Computed values

Crystal & Space group & System & Functional & Remark & Result & experiment \\
\hline
MoRu & P-6m2 & - & LDA & - & volume 14.1 Å³ per atom & - \\
K$_3$MgNi$_2$F$_9$ & P4/mmm & - & PBE+U & - & magnetic moment 0.00 μB per atom & - \\
WMo3S8 & Pmm2 & -2% biaxial strain in the (010) plane & PBE+D3(BJ) & doubtful & electron effective mass 0.66 electron masses & - \\
Hf$_3$Si$_3$As$_8$ & Imm2 & - & LDA & - & formation energy -0.19 eV per atom & - \\
CuBr & - & sheet, on the lattice of CuI & SCAN & - & ionization energy 5.43 eV & - \\
W$_2$SeTe$_3$ & P3m1 & (0001) plane strained biaxially by -0.8% & HSE06@PBE & - & computed smallest direct gap 1.595 eV & - \\
In$_4$B$_3$P$_7$ & R3m & - & PBE & - & volume 19.7 Å³ per atom & - \\
CrVF$_6$Cl$_2$ & Fm$\bar{3}$m & - & PBE & - & volume 12.9 Å³ per atom & - \\
InGa$_3$O$_6$ & Cm & (010) plane strained biaxially by +2% & LDA & - & electron effective mass 0.20 electron masses & - \\
HfRu$_2$TiO$_8$ & P4mm & - & PBEsol & - & volume 9.5 Å³ per atom & - \\
In$_2$GaSb$_2$P & Imm2 & - & PBEsol & - & density 5.412 g/cm³; mean distance to the nearest neighbour 2.627 Å; lattice constant a 4.345 Å; lattice constant b 4.385 Å; lattice constant c 18.48 Å; mean distance from the P site to its 4 nearest neighbours 2.542 Å & - \\
Bi2O2Se & I4/mmm & -0.8% biaxial strain in the (110) plane & PBEsol & - & lattice constant a 3.871 Å; lattice constant c 12.05 Å; density 9.726 g/cm³; mean distance to the nearest neighbour 2.497 Å; shortest distance from Se to its first shell of neighbours 3.233 Å; longest distance from Se to its first shell of neighbours 3.871 Å & unstrained Bi2O2Se (tetragonal layered, I4/mmm): a = 3.88, c = 12.16 Å \\
LiGaAsCl & I2$_1$2$_1$2$_1$ & 1.5 GPa & PBE & - & volume 22.4 Å³ per atom & - \\
L10 FePt & P4/mmm & at 10 GPa & PBE & - & Drude plasma energy (along c) 6.114 eV; resistivity times mean free path, ρλ (mean over directions) 7.640 10⁻¹⁶ Ω m²; resistivity times mean free path, ρλ (in the basal plane) 6.780 10⁻¹⁶ Ω m²; resistivity times mean free path, ρλ (along c) 10.24 10⁻¹⁶ Ω m² & - \\
Hf$_2$S$_2$SeTe & P3m1 & - & PBE & - & density of states within about 0.2 eV of the Fermi level 0.329 states/eV per atom & - \\
PbAl$_2$TiO$_6$ & P4/mmm & 5 GPa & PBE & - & change in volume -2.545 % & - \\